{"compound": "rhombohedral Se10SnTa4", "space_group": "R3m, #160", "system": "under biaxial strain of -1.2% in the (0001) plane", "method": "DFT (LDA)", "calculated band gap [eV]": 0.00}
{"compound": "trigonal Al2AsN", "space_group": "P3m1, #156", "method": "r²SCAN+SOC", "calculated band gap [eV]": 0.00}
{"compound": "orthorhombic CdMgSSe", "space_group": "Pmm2, #25", "system": "under biaxial strain of -2% in the (001) plane", "method": "DFT-HSE06", "calculated band gap [eV]": 2.68}
{"compound": "rhombohedral CoRu", "space_group": "R-3m, #166", "system": "lattice fixed to that of RuIr", "method": "DFT-PBE", "calculated band gap [eV]": 0.00}
{"compound": "tetragonal SrTe2", "space_group": "I4/mcm, #140", "method": "HSE06@PBE", "calculated band gap [eV]": 0.73}
{"compound": "trigonal MoSSe", "space_group": "P-3m1, #164", "method": "GW (G0W0@PBE)", "calculated band gap [eV]": 0.89, "experimental value": "MoSSe (P3m1): optical gap = 1.68 eV (film, 1 layer, photoluminescence)"}
{"compound": "trigonal lanthanum indate", "space_group": "P3m1, #156", "method": "DFT-HSE06", "calculated band gap [eV]": 3.12}
{"compound": "orthorhombic Cd3Zn5", "space_group": "Pmm2, #25", "method": "revPBE+D3", "calculated band gap [eV]": 0.00}